tetragonal Ca3SnHf2O9 in P4/mmm, tetragonal, at 1.5 GPa
functional: PBEsol
direction-averaged hole mass mh (harmonic mean): 1.320 m_e

rhombohedral magnesium metagermanate (MgGeO3) in R32, rhombohedral
functional: PBEsol
compression modulus: 183 GPa
measured: MgGeO3 (ilmenite, R-3): bulk modulus 195 GPa

trigonal Au2In2Sb in P3m1, trigonal
functional: HLE17
average DOS within approximately ±0.2 eV of the Fermi level: 0.389 states/eV per atom

monoclinic C7H8N4S in P21, monoclinic
functional: HSE06+D3
mean atomic volume: 10 Å³/atom
measured: volume 10.49 Å³/atom (296 K, diffraction)

cubic ordered Hf0.5Zr0.5Fe2 in F-43m, cubic
functional: LAK
net spin moment: 1.2 μ_B/atom

tetragonal LiNa2VSe4 in I-42m, tetragonal
functional: rSCAN
electron effective mass m*: 1.21 m_e

tetragonal Hf2Ge in I4/mcm, tetragonal, -1.5% uniaxial strain along [110]
functional: vdW-DF3-opt1
remark: doubtful
average DOS within approximately ±0.2 eV of the Fermi level: 0.402 states/eV per atom

Pd4Ag2Au in Immm
functional: r2SCAN
D_calc: 12.51 g/cm^3
average distance from each atom to its closest neighbor: 2.791 Å
lattice constant a: 2.802 Å
b-axis length: 4.012 Å
lattice parameter c: 19.79 Å
average Au-site bond length (12 nearest neighbors): 2.829 Å

triclinic C12H4N2Se2 in P-1, triclinic
functional: LDA
remark: doubtful: it includes the strain energy of another functional's geometry
formation energy: 0.4 eV/atom

rhombohedral ordered Cd0.75Zn0.25S0.5Te0.5 in R3m, rhombohedral, -0.5% biaxial strain in the (0001) plane
functional: HISS+SOC
calculated Eg^dir: 0.941 eV

tetragonal BaCa2InO4F in I4/mcm, tetragonal, on the lattice of BaCa2GaO4F
functional: HSE06
average distance from each atom to its closest neighbor: 2.191 Å
average In-site bond length (4 nearest neighbors): 2.002 Å

wurtzite indium(III) nitride, +1.5% shear strain between [11-20] and [1-100]
functional: PBE0
calculated electronic band gap: 1.3 eV
measured: unstrained InN (P63mc): band gap 0.7 eV (approximate)

tetragonal RhCo3Ni2Ga6 in I4/mmm, tetragonal, -3% biaxial strain in the (110) plane
functional: r2SCAN
mean atomic volume: 12 Å³/atom

hexagonal ScNbN2 in P-6m2, hexagonal
functional: PET-OMAD-S (machine-learned potential)
energy relative to the P63/mmc ordering: 160.7 meV per atom

YSbO4 in I41/amd
functional: MACE-MPA-0 (machine-learned potential)
shear modulus (VRH average): 46.64 GPa
Hill Young's modulus EH: 123.5 GPa
elastic stiffness coefficient c11: 189.7 GPa
elastic stiffness coefficient c12: 55.31 GPa
elastic stiffness coefficient c13: 82.25 GPa
elastic stiffness coefficient c33: 253.0 GPa

Ag2FeSiS4 in Pc, spins 90° spiral
functional: AM05
average DOS within approximately ±0.4 eV of the Fermi level: 0.347 states/eV per atom
maximum site-projected spin moment: 3.227 μ_B
total energy with respect to the ferromagnetically initialised state: -8.760 meV per Fe atom

tetragonal MgAg2HfSe4 in I-4, tetragonal
functional: r2SCAN
compression modulus: 50 GPa

Mg4NiSTe4 in I-4
functional: PET-OMat-S (machine-learned potential)
softest optical mode frequency at q = 0 (negative if unstable): 48.98 cm-1

cubic yttrium pyrosilicate (Y2Si2O7) in Fd-3m, cubic, -1% uniaxial strain along [110]
functional: PBEsol
mean atomic volume: 10 Å³/atom
measured: unstrained Y2Si2O7 (C2/m): volume 12.91 Å³/atom (100 K, diffraction)

Cd4S3Te in Pm
functional: PBEsol
mean atomic volume: 27 Å³/atom

monoclinic In2ZnTe2 in P21/m, monoclinic
functional: HSE06
average DOS within approximately ±0.2 eV of the Fermi level: 0.243 states/eV per atom

monoclinic YLuC3N6 in Cm, monoclinic, on the lattice of YScC3N6
functional: PBEsol
onset of the high-absorption region (α ≥ 10/μm): 3.729 eV
589 nm reflectivity: 18.17 %
589 nm refractive index: 2.486
absorption index k at 589 nm: 0.000
193 nm refractive index: 2.053
absorption index k at 193 nm: 1.699

tetragonal ordered LaRh2Ga0.5Al1.5 in P-4m2, tetragonal
functional: AM05
mean atomic volume: 18 Å³/atom

CFN in P4/nmm
functional: optB88-vdW
remark: doubtful
direction-averaged hole mass mh (harmonic mean): 2.781 m_e